r2SCAN+D4 predicts that Al2(CN2)3 (space group C2/m) has a volume per atom of 10 Å3/atom.

r2SCAN+U predicts that Tl2PaUO6 (space group Fm-3m) has a volume per atom of 17 Å3/atom.

r2SCAN+U predicts that lithium iron dioxide (space group P-4m2) has a volume per atom of 11 Å3/atom.

r2SCAN+U gives rock-salt CoO (space group Fm-3m) a volume per atom of 10 Å3/atom. In experiments on it, the volume is 9.65 Å³/atom (diffraction).

r²SCAN predicts that TiFe3Co8Al4 (space group Pm-3m) has a volume per atom of 12 Å3/atom.

r²SCAN predicts that Mn2Fe3NiAs2 (space group Amm2) has a volume per atom of 14 Å3/atom.

r²SCAN predicts that TiNb2MoC4 (space group P3m1) has a volume per atom of 11 Å3/atom.

r2SCAN+rVV10 gives LiPbF3 (space group P4mm) a volume per atom of 12 Å3/atom.

r²SCAN gives LaNi3Si2 (space group P6/mmm) a volume per atom of 15 Å3/atom.

r²SCAN gives MgHfN2 (space group R-3m) a volume per atom of 11 Å3/atom.

r²SCAN predicts that CeOsGa (space group P4/nmm) (spin-unpolarized) has a volume per atom of 20 Å3/atom.

r2SCAN+U gives KPdCrF6 (space group R3) a volume per atom of 15 Å3/atom.

r2SCAN+rVV10 predicts that TlWF6 (space group R-3) has a volume per atom of 15 Å3/atom.

HSE gives Rb3NaMo2O8 (space group P-3m1) a volume per atom of 19 Å3/atom.

r²SCAN predicts that CaMnSi (space group P4/nmm) has a volume per atom of 21 Å3/atom. In the lab, it shows a volume of 20.82 Å³/atom (diffraction).

r2SCAN+rVV10 gives NaCrCl3 (space group Pnma) a volume per atom of 21 Å3/atom.

GGA-PBE gives K2NiF4-type Rb2ZnF4 (space group I4/mmm) a volume per atom of 18 Å3/atom.

r2SCAN+U gives CsCoO2 (space group C2) a volume per atom of 18 Å3/atom.

GGA-PBEsol predicts that ordered Zr2.5Ti0.5O (space group Pmm2) has a volume per atom of 17 Å3/atom.

r2SCANh predicts that Cs2RbAgF6 (space group Fm-3m) has a volume per atom of 21 Å3/atom.

r²SCAN gives NaCa4As3 (space group P1) a volume per atom of 28 Å3/atom.

r²SCAN gives NaLi2AlH6 (space group C2/c) a volume per atom of 9 Å3/atom.

r2SCAN+rVV10 gives Tl2AuSbSe3 (space group P213) a volume per atom of 30 Å3/atom.

GGA-PBEsol gives La4C2Cl5 (space group Immm) a volume per atom of 24 Å3/atom.